Compound; Symmetry; System; Theory; Remark; Calculated E_g [eV]; measured
2H-WTe2; -; 2D sheet, 1-layer-thick film; PBE; -; 1.11; WTe2 (6-layer polytype, Pmn21): band gap = 0.03 eV (film, doped, 2 layers, 10 K, ARPES)
trigonal Mo2W; No. 164; -; PBEsol; -; 0.00; -
diamond cubic Si; -; -; HSE06@PBE; -; 1.17; band gap = 1.1 eV (bulk)
YScGaAlN4; P2/m; -; PBEsol; -; 0.70; -
NbFeCoSi; F-43m; (110) surface, 6.2 Å film; PBEsol; -; 0.00; -
(100) monoclinic CuNi surface; No. 12; 12.1 Å thick film; PBEsol; -; 0.00; -
(100) orthorhombic BiNaS2 surface; No. 43; 9.9 Å thick film; PBEsol; -; 0.91; BiNaS2 (alloy, Fm-3m): band gap = 1.4 eV (nanostructure, optical absorption)
(110) B1 ScN surface; -; 9.5 Å thick film; PBEsol; -; 0.33; bulk ScN (Fm-3m): band gap = 0.9 eV
Bi2Te3; -; 2D sheet; r2SCAN; -; 1.25; -
Mg3Sn; P63/mmc; (0001) surface, 10.3 Å film; PBEsol; -; 0.00; -
hexagonal Bi2Li3Na3; No. 187; -; PBE; doubtful: the gap is so narrow that the bands may be crossed or inverted; 0.08; -
trigonal Cd2SSe; No. 156; -; HSE06@PBE; -; 1.61; -